Simulation summary

trigonal Y5Cl (space group P-3m1, #164) | r2SCAN (remark: the magnetic order is undecided) | maximum local magnetic moment 0.15 Bohr magnetons | saturation magnetisation μ_0M_s 0.00 T | modulus of the electron spin polarization P(E_F) 0.0 %
rhombohedral MnV2O7 (space group R-3, #148) | r2SCAN+U | maximum local magnetic moment 2.56 Bohr magnetons | saturation magnetisation μ_0M_s 0.00 T | energy advantage of parallel spin alignment over the best alternative arrangement -1 meV per magnetic atom
Ba2Mo3RuP4 (space group P42/mcm) | PBE | mean atomic volume 20.9 Å³/atom
tetragonal NaLiWO4 (space group P4_122, #91) | r2SCAN | mean atomic volume 12.1 Å³/atom
monoclinic Nb3Os2CuSn3 (space group Cc, #9), (001)-oriented surface | r2SCAN (remark: may be polar) | surface energy per unit area 1.85 J m⁻²
SrGeCl4 (space group P21) | vdW-DF-cx | net magnetic moment μ 0.00 Bohr magnetons per atom
BaZnBr4 (space group Pnna) | a hybrid's calculation of manganese's light (HSE06 ΔSCF on r2SCAN+U's structure, scaled to measurement) | E_em(Mn²⁺) 2.27 eV
orthorhombic KCuZrSe3 (space group Cmcm, #63) | r2SCAN+rVV10 | net magnetic moment μ 0.00 Bohr magnetons per atom
orthorhombic InAlS3 (space group Pnnm, #58) | r2SCAN+rVV10 | net magnetic moment μ 0.00 Bohr magnetons per atom
rhombohedral SrHgO2 (space group R-3m, #166) | DD-r2SCANH with spin-orbit coupling | calculated band gap 5.15 eV
YHf2W6 (space group P-3m1), (0001) surface | PBE | WF 2.60 eV
NV⁻ in diamond at (+2, +2, +2)% strain, 0.8% ¹³C | VASP (PBE) and PyCCE | a_iso(¹³C) at C1 86.9 MHz | mean number of nuclear memory spins per centre 0.236 | T_2* 3.15 µs
Zr-doped Cu Σ5(310) grain boundary | PBE | work of separation W_sep 3.25 J m⁻² | embrittling potency -1.30 eV per solute | segregation energy of the least strongly bound solute atom -1.80 eV | grain boundary excess volume per unit area 1.11 Å
Li2MgIr (space group Fm-3m) | r2SCAN | E_f -0.07 eV atom⁻¹
cubic ScNi3 (space group Pm-3m, #221) | BEEF-vdW | mean atomic volume 13.0 Å³/atom
hexagonal Ta2MoB6 (space group P6/mmm, #191) | r2SCAN | net magnetic moment μ 0.05 Bohr magnetons per atom
tetragonal Cs2BiCl4F (space group P4/mmm, #123) | r2SCAN+rVV10 | E_f -2.06 eV atom⁻¹
cubic TiNb (space group Pm-3m, #221) | r2SCAN | mean atomic volume 17.7 Å³/atom
BaInGeH (space group P3m1) | HSE06 | calculated band gap 0.86 eV
beryllium ZIF whose ligands have H, Cl and Cl at positions 2, 4 and 5, respectively | Our DFT code (PBE-D3) | RI 1.511 | static dielectric constant 2.53 | LCD 7.29 Å
MOF-74(Cd) with 1 out of 6 Cd atoms replaced by Mg and H on the aromatic rings | Our DFT code (rVV10) | binding energy E_b of adsorbed PH3 70.9 kJ mol⁻¹ | binding energy E_b of adsorbed CO2 44.9 kJ mol⁻¹ | diameter of the largest sphere that can pass through the pores 11 Å
Cd-doped GaSb (10^19.15 cm⁻³) grown at 700 °C with an anion share of 0.8 | VASP (PBEsol with hybrid band edges) | log₁₀ of the valence-band hole concentration in cm⁻³ 19.15 | acceptor level E_A 0.0118 eV | dopant supersaturation -0.363 eV
ThZr3Sb (space group I4/mmm), (001) surface | r2SCAN+rVV10 | surface energy per unit area 1.34 J m⁻²
cubic PdTl (space group Pm-3m, #221) | r2SCAN+rVV10 | net magnetic moment μ 0.00 Bohr magnetons per atom
Y5Sn3 (space group P63/mcm) | r2SCAN | calculated band gap 0.00 eV
orthorhombic Tm3B2N4 (space group Immm, #71) | r2SCAN | calculated density 9.56 g/cm^3 | formation energy ΔE_cp relative to the most competing phases 81 meV atom⁻¹ | D(E_F) 0.08 per eV per atom
hexagonal Cs2LiScBr6 (space group P6_3mc, #186) | r2SCAN+rVV10 | calculated density 4.21 g/cm^3 | formation energy ΔE_cp relative to the most competing phases -18 meV atom⁻¹ | cohesive energy 3.66 eV atom⁻¹
trigonal CsCe2As3 (space group P-3m1, #164) | r2SCAN+rVV10 | net magnetic moment μ 0.00 Bohr magnetons per atom
La2O2Te (space group P-3m1) | r2SCAN | E_f -3.20 eV atom⁻¹
monoclinic CuZr3PS4 (space group P2/m, #10), element: Cu, temperature: 600, vacancies: 0 | PET-MAD, by classical dynamics (remark: an upper limit) | log₁₀ of the copper tracer diffusion coefficient D* (or its upper limit) in the pristine crystal at 600 K, from MD with a universal interatomic potential -5.32 cm²/s
trigonal YZr2Mo6 (space group P-3m1, #164), (0001)-oriented surface | PBE | WF 2.69 eV
La2Os2Cl (space group P-6m2), (0001) surface | r2SCAN | surface energy per unit area 0.15 J m⁻²